First-principles data

## BaLaAu4(100) surface [I-4m2, #119], slab thickness = 4.2 Å
HISS results
theoretical band gap: 0.00 eV

## AgGaS2 [Pna21]
r2SCANh results
theoretical band gap: 2.33 eV
lab value: AgGaS2 (Pna21): band gap = 2.7 eV (nanostructure, 295 K, optical absorption)

## Zn2ZrF8(001) surface [C2/m, #12], slab thickness = 8.5 Å
HSE06 results
theoretical band gap: 7.18 eV

## LaLuO3 [P3m1], (11-20) surface, 3.7 Å film
HSE06@PBE results
theoretical band gap: 4.38 eV
lab value: bulk LaLuO3 (perovskite, Pnma): optical gap = 5.6 eV

## CeY3S6(010) surface [P21/m, #11], slab thickness = 5.9 Å
HSE06 results
theoretical band gap: 2.33 eV

## BaFeSi3(100) surface [I4mm, #107], slab thickness = 8.5 Å
HSE06 results
theoretical band gap: 0.00 eV

## SrHN(110) surface [I4mm, #107], slab thickness = 7.9 Å
HISS results
remark: doubtful: the cell's symmetry or starting geometry may have kept it from a lower structure
theoretical band gap: 2.06 eV

## Co3PtNi3(0001) surface [P63/m, #176], slab thickness = 8.2 Å
HSE06 results
theoretical band gap: 0.00 eV